LDA predicts that TiBi2S6 in Fdd2, no. 43 (remark: doubtful: it relaxed to a cell whose proportions differ from the given one's by over 8%) has a volume of 27.8 A^3/atom.
PBE gives Pb2ZrNbO6 in P4mm, no. 99 (under biaxial strain of +1.2% in the (001) plane) (remark: doubtful: the average over energy may be far from the value at the Fermi level itself, and can even change the other way) an electronic density of states near the Fermi level (within about 0.2 eV) of 0.290 states/eV per atom.
In experiments on SrRuO3 (Pnma), the ordered moment is 1.4 μB (for Ru, neutron powder diffraction). SCAN gives cubic perovskite SrRuO3 a DOS at E_F of 0.199 states/eV per atom, a spin polarization near E_F of -98.41 % and a maximum site-projected spin moment of 1.361 μ_B.
r2SCAN gives Cs2V2OF10 in P2/c a net magnetic moment μ of 0.00 μ_B/atom.
SevenNet-0 (machine-learned potential) gives MgZnO2 in R-3m, no. 166 (-4.5% biaxial strain in (0001), no Poisson relaxation) an E_strain of 52.42 meV per atom and an avg. in-plane stress (+ = tension) of -21.13 GPa.
r2SCAN gives Ba2ScTaO6 in Fm-3m, no. 225 (using the Ba2GaTaO6 cell parameters) an average nearest-neighbor distance of 2.157 angstrom and a mean bond length between the Sc site and its 6 nearest neighbours of 2.065 angstrom.
When SnS2 (hexagonal, P-3m1) is measured, the formation enthalpy is -153.6 kJ/mol (298.15 K). PBE+D3 predicts that SnS2 in I-42d, no. 122 has a ΔE_f of -0.42 eV per atom.
PBEsol predicts that CdSnO2 in P4mm, no. 99 (using the PbSnO2 cell parameters) has a theoretical band gap of 0.58 eV.
LDA predicts that W2Mo2Se3Te5 in P3m1 (-1% uniaxial strain along [0001]) (remark: doubtful) has an effective mass of electrons of 0.46 m_e.
AM05 predicts that TiMoN2 in P63/mmc, no. 194 has a minimum optical phonon frequency ω_min at the Γ point (imaginary modes negative) of 132.5 cm-1.
In experiments on unstrained TiO2 (phase not stated), the band gap is 3.05 eV (above 800 K). GW (G0W0 from PBE) predicts that TiO2 in Fm-3m, no. 225 (using the ZrO2 cell parameters) has a theoretical band gap of 1.81 eV.
PET-OMat-S (machine-learned potential) gives MnSnH3 in Cmcm, no. 63 (remark: doubtful: it includes the strain energy of another functional's geometry) a ΔE_f of 0.19 eV per atom.
LDA predicts that Zn2SeTe in P3m1, no. 156 has an effective mass of electrons of 0.08 m_e.
PET-OMAD-S (machine-learned potential) predicts that Na2SnPbI6 in P4/m, no. 83 has a volume of 42.7 A^3/atom.
PET-OMAD-S (machine-learned potential) gives Ta3VC2N2 in P3m1, no. 156 a G_VRH of 173.7 GPa, a VRH Young's modulus of 435.6 GPa, a single-crystal elastic constant C11 of 505.7 GPa, a single-crystal elastic constant C12 of 161.4 GPa, a single-crystal elastic constant C13 of 167.5 GPa and a single-crystal elastic constant C33 of 670.6 GPa.
HSE06@PBE gives Cd3ZnS4 in P-43m, no. 215 (using the Cd3ZnSe4 cell parameters) a theoretical minimum direct energy gap of 1.857 eV.